First-principles data

[rev-vdW-DF2] ordered Ge1.5Sn1.5N4 (P-6): formation energy = 0.20 eV/atom
[PBEsol] YScIn2N4 (Cm): formation energy = -0.89 eV/atom
[SCAN] Co2IrAl3 (P-3m1) (remark: doubtful: it includes the strain energy of another functional's geometry): formation energy = -0.87 eV/atom
[PBEsol] MnP-type platinum silicide (remark: doubtful: it includes the strain energy of another functional's geometry): formation energy = -0.71 eV/atom; vs expt.: formation enthalpy -120 kJ/mol, or -0.62 eV/atom (298.15 K)
[PBEsol] Ru2PtNi (P4mm) (remark: doubtful: it includes the strain energy of another functional's geometry): formation energy = 0.04 eV/atom
[optB88-vdW] ordered W0.5Mo0.5Te2 (Pmn21) (remark: doubtful: it includes the strain energy of another functional's geometry): formation energy = -0.13 eV/atom
[LDA] YVO4 (I41/amd): formation energy = -3.33 eV/atom
[optB88-vdW] CrCoCu (Imm2) (remark: doubtful: it includes the strain energy of another functional's geometry): formation energy = 0.18 eV/atom
[LDA] ScAlTaNbO8 (Cm): formation energy = -3.41 eV/atom
[PBE] In2GaAl3N6 (P31m): formation energy = -0.66 eV/atom
[PW91] Ba2HfO4 (I4/mmm) (remark: doubtful: it includes the strain energy of another functional's geometry): formation energy = -3.24 eV/atom
[LDA] Bi2Sb2S3TeSe2 (Pm) (remark: doubtful: it includes the strain energy of another functional's geometry): formation energy = -0.32 eV/atom
[PET-OMAD-S (machine-learned potential)] 1T-TiSe2 (P-3m1), sheet, 1 layer (remark: doubtful: it includes the strain energy of another functional's geometry): formation energy = -1.12 eV/atom
[PBEsol] Hf3TaWC5 (Imm2): formation energy = -0.73 eV/atom
[PET-OMat-S (machine-learned potential)] Na3BP2 (P21/c): formation energy = -0.35 eV/atom
[rSCAN] corundum-type gallium(III) oxide (remark: doubtful: it includes the strain energy of another functional's geometry): formation energy = -2.09 eV/atom; vs expt.: Ga2O3 (C2/m): formation enthalpy -259.9 kcal/mol (298 K)
[PBEsol] Ag2PdH4 (I4/mmm): formation energy = 0.11 eV/atom
[SevenNet-0 (machine-learned potential)] Sc3CoC4 (Immm): formation energy = -0.54 eV/atom
[PBE] Zn4Si3GeN8 (P1): formation energy = -0.52 eV/atom
[PBE] ordered Ta0.5Nb0.5N (P-3m1) (remark: doubtful: it includes the strain energy of another functional's geometry): formation energy = -1.07 eV/atom
[r²SCAN] ZrTi2TaSi8 (Pmm2): formation energy = -0.49 eV/atom
[PBE+D3(BJ)] MgCd5S3Te3 (Pm): formation energy = -0.60 eV/atom
[SevenNet-0 (machine-learned potential)] Sb3GaSeS3Te2 (Cm) (remark: doubtful: it includes the strain energy of another functional's geometry): formation energy = -0.23 eV/atom
[optB88-vdW] ruthenium aluminide (P213) (remark: doubtful: it includes the strain energy of another functional's geometry): formation energy = -0.47 eV/atom; vs expt.: RuAl (Pm-3m): formation enthalpy -120 kJ/mol, or -0.64 eV/atom
[PET-OMat-S (machine-learned potential)] Lu2Zn17 (R-3m): formation energy = -0.21 eV/atom
[PBE] PtCuAl4 (I422) (remark: doubtful: it includes the strain energy of another functional's geometry): formation energy = -0.43 eV/atom
[AM05] hafnia (Pca21) (remark: doubtful: it includes the strain energy of another functional's geometry): formation energy = -3.57 eV/atom; vs expt.: HfO2 (phase not stated): formation enthalpy -1120 kJ/mol (298 K)
[PET-OMat-S+D3(BJ) (machine-learned potential)] NiClBr (R3m): formation energy = -0.75 eV/atom
[PBEsol] Zn5S2Se2Te (R3m): formation energy = -0.63 eV/atom
[PBEsol] SnGeBi2Te5 (P1): formation energy = -0.16 eV/atom
[PBEsol] K2WBr2Cl4 (I4/mmm) (remark: doubtful: it includes the strain energy of another functional's geometry): formation energy = -1.29 eV/atom
[PBE+D3(BJ)] Mg2Zn4SSe5 (P3m1) (remark: doubtful: it includes the strain energy of another functional's geometry): formation energy = -0.84 eV/atom